CsGeCl3 (R3m) | DFT (PBEsol) | lowest optical phonon frequency at Γ (imaginary shown as negative): 43.09 cm^-1
GeO12Si4Sn (No. 5), +2% (001) biaxial strain | revPBE+D3 (remark: doubtful) | hole eff. mass (directional harmonic avg.): 3.247 m_e
α-GeTe (No. 160), -1.6% (11-20) biaxial strain | HSE03 | computed energy band gap: 0.3 eV; vs observed: unstrained GeTe (distorted rock salt, R3m): band gap = 0.6 eV
BaO3Ti (No. 221), at the lattice parameters of SrTiO3 | DFT (PBEsol) | average nearest-neighbour interatomic distance: 2.105 angstrom | mean distance d_avg of the 12 nearest atoms from the Ba site: 2.749 angstrom
SbSe4V, two-dimensional structure | DFT-LDA | electronic density of states near the Fermi level (within about 0.2 eV): 0.489 states/eV per atom | maximum local spin moment: 0.000 μ_B
GaNbO6Pb2 (No. 38) | DFT (PBEsol) | incompressibility: 127 GPa
SSe2Sn4Te (No. 25), -1% (001) biaxial strain | DFT-LDA | strain energy: 1.921 meV atom⁻¹ | average in-plane stress (tensile positive): -1.155 GPa
GeSi11 (No. 25) | DFT (PBE) (remark: doubtful) | effective mass of electrons: 0.27 m_e
MoSeTe (No. 160), [1-100]–[11-20] shear strain: +2.25% | vdW-DF2 (remark: without LO-TO splitting) | highest phonon wavenumber at q = 0 (without LO–TO splitting): 279 cm^-1
body-centered tetragonal OZn, +3% (001) biaxial strain | r2SCAN meta-GGA | mean atomic volume: 13 Å3/atom; vs observed: unstrained OZn (P63mc): volume = 11.90 Å³/atom (298 K, diffraction)
cubic CsF3Pb (No. 221), ε_[001] = -1%, uniaxial | DFT (PBE) | computed minimum direct energy gap: 2.661 eV
PbGeSi14 (P-42m), -0.8% uniaxial strain along [001] | DFT (PBE) | mean atomic volume: 22 Å3/atom
TiAl (P-6m2) | EAM (force field) | mean atomic volume: 18 Å3/atom
AsGaInP (No. 25) | SevenNet-l3i5+D3(BJ) (machine-learned potential) | mean atomic volume: 24 Å3/atom
NbO8Ti3 (No. 10), +0.5% (010) biaxial strain | SevenNet-l3i5 (machine-learned potential) | strain energy: 0.555 meV atom⁻¹ | average in-plane stress (tensile positive): 1.588 GPa
Ir2Nb (No. 181), P = 4.5 GPa | DFT (PBEsol) | electronic density of states near the Fermi level (within about 0.2 eV): 1.015 states/eV per atom
Ga3V (No. 223), P = 20 GPa | rSCAN (remark: not the ground state) | computed energy band gap: 0.0 eV
Nb2CN (P4/mmm) | DFT (PBE) | mean atomic volume: 11 Å3/atom
Al2AsSb (R3m), +2.4% shear strain between [0001] and [1-100] | PBEsol+D3(BJ) | lowest optical phonon frequency at Γ (imaginary shown as negative): 54.13 cm^-1
Ga2SeS (P-6m2), -0.8% uniaxial strain along [1-100] | PBE+D3(BJ) | mean atomic volume: 23 Å3/atom
Au2Ge2Te5 (No. 164) | DFT (PBE) (remark: doubtful: it includes the strain energy of another functional's geometry) | formation energy per atom: 0.0 eV/atom
Se4TiZr, two-dimensional structure, +2% equibiaxial in-plane strain | RPBE | IP: 5.5 eV
Cd3Te4Zn (No. 215) | r2SCAN meta-GGA | mean atomic volume: 33 Å3/atom
Ruddlesden-Popper Sr2SnO4 (I4/mmm) | DFT (PBE) | mean atomic volume: 16 Å3/atom